DFT results

Rh2FeSn (space group I4/mmm)
functional: rVV10
formation energy per atom: -0.23 eV per atom

Au-Hf-Al compound Au2HfAl (space group Fm-3m)
functional: PBEsol
formation energy per atom: -0.54 eV per atom

Sr-åkermanite (Sr2MgSi2O7) (space group P-42_1m)
functional: revPBE+D3
formation energy per atom: -2.99 eV per atom
lab value: formation enthalpy -921.74 kcal/mol (298 K)

D022 VAl3 (space group I4/mmm)
functional: optB86b-vdW
formation energy per atom: -0.28 eV per atom
lab value: formation enthalpy -111 kJ/mol (at 298 K, by calorimetry)

Nb5Si3 (niobium silicide) (space group I4/mcm)
functional: PET-OMat (a learned potential that was trained on PBE), at its own relaxed structure and not DFT's
formation energy per atom: -0.67 eV per atom
lab value: formation enthalpy -451.9 kJ/mol (tetragonal, 298 K)

SrB6 (space group Pm-3m)
functional: r²SCAN
formation energy per atom: -0.53 eV per atom
lab value: formation enthalpy -50.4 kcal/mol, or -0.312 eV/atom (298 K)

LaAgSb2 (lanthanum silver antimonide) (space group P4/nmm)
functional: vdW-DF-cx
formation energy per atom: -0.77 eV per atom

half-Heusler MnNiSb (space group F-43m)
functional: PBEsol
formation energy per atom: -0.13 eV per atom

Sr2YNbO6 (space group P21/c)
functional: PBE
formation energy per atom: -3.10 eV per atom

ZnAl2O4 spinel (space group Fd-3m)
functional: BEEF-vdW
formation energy per atom: -2.63 eV per atom
lab value: formation enthalpy -2071 kJ/mol (298 K)

inverse spinel NiFe2O4 (space group Imma)
functional: PBE
formation energy per atom: -1.15 eV per atom
lab value: NiFe2O4 (Fd-3m): formation enthalpy -1081.1 kJ/mol

Al2SiO4(OH)2 (space group Pnma)
functional: SCAN
formation energy per atom: -2.65 eV per atom

half-Heusler HfPdSn
functional: OFR2
formation energy per atom: -0.76 eV per atom

LiIn (space group Fd-3m)
functional: r²SCAN+rVV10
formation energy per atom: -0.35 eV per atom

FeB-type ThSi
functional: OFR2
formation energy per atom: -0.68 eV per atom
lab value: formation enthalpy -126 kJ/mol (298 K)

CaTe2O5 (space group P2_1/c)
functional: revPBE
formation energy per atom: -1.51 eV per atom